crystal, space group, system, experiment, method, volume [Å³/atom]
Pt5Ag4, I4/mmm, -, -, MACE-MPA-0 (machine-learned potential), 16.4
Ba2SrLa3Ca6, I4mm, -, -, HSE12s, 47.4
Sr2BiTaO6, R-3, -, -, DFT (PBEsol), 14.7
K3Ag3P2, R-3m, -, -, SevenNet-0 (machine-learned potential), 28.4
RhF3, R-3c, -, volume = 11.64 Å³/atom (diffraction), DFT (r2SCAN), 11.7
TaTiGe2, P2/m, -, -, optB88-vdW, 16.8
Ti4VIr3, I4/mmm, -, -, PET-OMat-S (machine-learned potential), 14.9
Mg2AuZn3, R-3m, -, -, DFT (r2SCAN), 16.5
MgH4O2I2, C2/m, -, -, DFT (PBEsol), 18.8
Sc3TaO7, C2221, -, -, PET-OMAD-S (machine-learned potential), 11.5
Mo4WRu3, P4/mmm, -, -, DFT (r2SCAN), 15.1
In2SnPb, I-4m2, +1% [010] uniaxial strain, -, SOGGA, 26.6
Sr2Zn2GeSn, P-6m2, -, -, MACE-MPA-0 (machine-learned potential), 26.9
YScGe2, Amm2, -, -, MACE-MPA-0 (machine-learned potential), 21.3
rock-salt GaTe, -, -1% [111] uniaxial strain, unstrained GaTe (C2/m): volume = 29.94 Å³/atom (diffraction), hybrid DFT (HSE06), 25.1
Ag2ZnSnTe4, I-4, "biaxial ε_∥ = +2.25%, (001) plane", -, SOGGA, 31.1